Calculated properties

formula, space group, case, theory, remark, calculated band gap [eV], measured
IBr, P21/c, on the lattice of ICl, rVV10, -, 1.05, -
Ni5AuSn6, R-3, -, PBEsol, -, 0.00, -
TaAu, Cmmm, -, HSE06, -, 0.00, -
chalcopyrite CuBS2, -, +3% (110) biaxial strain, r2SCAN, -, 2.06, "unstrained CuBS2 (I-42d): band gap 3.61 eV (powder, UV-Vis diffuse reflectance)"
zinc-blende Si0.5Ge0.5, -, -, PBEsol, -, 0.46, "Si0.5Ge0.5 (alloy, amorphous): optical gap 1.43 eV (film, hydrogenated a-Si,Ge:H, about 50 at.% Ge, magnetron sputtered, Tauc plot)"
B2 RhAl, -, +1% (111) biaxial strain, PBEsol, -, 0.00, -
Li2BeSi, F-43m, -, SCAN, -, 0.54, -
NbW5, P-3m1, -, PBEsol+DMFT, -, 0.00, -
HgInGaTe4, I-4, -, HSE06, -, 1.38, -
BeZn2CdS4, P-42m, on the lattice of BeZn2CdSe4, HSE06, -, 2.70, -
TiMnCoSn, F-43m, +3% (001) biaxial strain, r2SCAN-L, -, 0.00, -
ordered Sc0.5Ga0.5N, C2/m, cell parameters taken from ScInN2, DD-RSH-CAM, -, 1.99, -
ordered In0.25Ga0.75As0.25Sb0.75, P3m1, -, GAM, -, 0.00, -
BaZrP2O8, P-3m1, -, DD-PBE0, -, 7.39, -
KCaI3, Cmcm, -, DSH, -, 6.10, -
LaNiCuSi, P-6m2, cell parameters taken from SrNiCuSi, HSE06, -, 0.00, -
Li2TiN2, P-3m1, +2.4% axial strain in the [1-100] direction, HSE06, -, 1.86, -
monoclinic MgWO4, -, +2% (001) biaxial strain, r2SCANh, -, 4.69, "unstrained MgWO4 (wolframite, monoclinic, P2/c): band gap 4.06 eV"
BaCdBO3F, P-6, cell parameters taken from BaZnBO3F, LDA, -, 2.82, -
Sc3Zn2Ga, P-3m1, -1.6% (0001) biaxial strain, v2-sregTM, -, 0.00, -
Ti2W2C3, I4/mmm, -, PBEsol+DMFT, -, 0.00, -
Cd2In2O5, R3m, -, PBEsol, doubtful: the gap is so narrow that the bands may be crossed or inverted, 0.12, -
ZrRuGa, P-62m, -, HISS, -, 0.00, -
RhIn2, I4/mcm, -, vdW-DF-cx, -, 0.00, -
Hf2S2SeTe, P3m1, -, vdW-DF3-opt1, -, 0.00, -
FeSi2, Fm-3m, "+1% (111) biaxial strain, out-of-plane dimension fixed", HSEsol, -, 0.00, "unstrained FeSi2 (Cmce): band gap 0.87 eV (direct, optical absorption)"
ordered Mg0.5Cd0.5Be2Te3, P3, -, LDA, -, 2.00, -
TiGeO4, I-4m2, -1.2% (110) biaxial strain, PBEsol, -, 2.49, -
BAl4N2As3, I-4m2, -, WC, -, 0.00, -
RuPdZnGa, Pmmm, -, HSE06, -, 0.00, -
In2Ga2As3Sb, P3m1, -1% biaxial strain in the (0001) plane, PBEsol, -, 0.00, -
TiSi3C4, P-4m2, -, AK13, -, 1.76, -